Simulation summary

Calculations on ordered HgSe0.75Te0.25 (R3m) (under biaxial strain of -1% in the (0001) plane) with CHGNet 0.3.0 (machine-learned potential) yield a volume of 32 Å³ per atom.

With PET-OMat-S (machine-learned potential), we obtain for Co4Ir3 (R3m) (+1% [1-100] uniaxial strain) a volume of 13 Å³ per atom.

Calculations on ordered Hf0.625Zr0.375N (P2/m) (under biaxial strain of -2.25% in the (001) plane) with GGA-PBEsol yield a volume of 11 Å³ per atom.

With GGA-PBEsol, we obtain for ordered Sc0.75In0.25N (C2/c) (under biaxial strain of -1.5% in the (001) plane) a volume of 11 Å³ per atom.

Calculations on GaCuV2 (Ama2) with SevenNet-0 (machine-learned potential) yield a volume of 13 Å³ per atom.

Calculations on w-InN (under biaxial strain of +1.5% in the (0001) plane) with LDA yield a volume of 16 Å³ per atom. When unstrained InN (P63mc) is measured, the volume is 15.39 Å³/atom (diffraction).

With r²SCAN, we obtain for gamma-Ge3N4 (Fd-3m) (-2.4% biaxial strain in the (110) plane) a volume of 10 Å³ per atom.

Calculations on antiperovskite SnCa3O (Pm-3m) (under 0.5 GPa) with optB88-vdW yield a volume of 22 Å³ per atom. When SnCa3O (Pm-3m) at ambient pressure is measured, the volume is 22.59 Å³/atom (diffraction).

With LDA, we obtain for SnS2 (R-3m) (under 2 GPa) a volume of 21 Å³ per atom.

With PET-OMat-S (machine-learned potential), we obtain for MnSrSb2 (P4/nmm) a volume of 27 Å³ per atom.

Calculations on Au2Rh3IrLa4 (Cm) (+0.75% [100] uniaxial strain) with GGA-PBEsol yield a volume of 22 Å³ per atom.

With GGA-PBEsol, we obtain for ordered Cd0.25Hg0.75S0.625Te0.375 (P3m1) a volume of 29 Å³ per atom.

Calculations on TaK2Br6 (Fm-3m) (+1.2% [110] uniaxial strain) with r²SCAN yield a volume of 32 Å³ per atom.

With r²SCAN+rVV10, we obtain for Rb (Im-3m) a volume of 92 Å³ per atom. Measurements on it find a volume of 88.70 Å³/atom (90 K, diffraction).

Calculations on CH3BrClF (Pnma) with r²SCAN+D3(BJ) yield a volume of 14 Å³ per atom.

With AM05, we obtain for LaHfP2 (R-3m) a volume of 21 Å³ per atom.

With r²SCAN, we obtain for LaYScGaC (Pmmm) (-1.6% biaxial strain in the (001) plane) a volume of 22 Å³ per atom.

With GFN1-xTB (tight binding), we obtain for Sn7Ge4C (P3m1) a volume of 27 Å³ per atom.

With rVV10, we obtain for CF4 phase II (under 2 GPa) a volume of 11 Å³ per atom. Experiment gives CF4 (C2/c) at ambient pressure a volume of 13.32 Å³/atom (diffraction).

With rVV10, we obtain for SiSb (R3m) a volume of 29 Å³ per atom.

Calculations on ScBiSeTe2 (R-3m) with r²SCAN+D3(BJ) yield a volume of 30 Å³ per atom.

With r²SCAN, we obtain for SnCdCu2S3Se (Cm) (Cm atomic arrangement with 67% mixed pairs) a volume of 22 Å³ per atom.

With GGA-PBEsol, we obtain for Hf3RuCo2 (P-3m1) a volume of 16 Å³ per atom.

With MACE-MPA-0 (machine-learned potential), we obtain for ordered Cu2ZnSi0.5Ge0.5S4 (C2) (+3% [010] uniaxial strain) a volume of 19 Å³ per atom.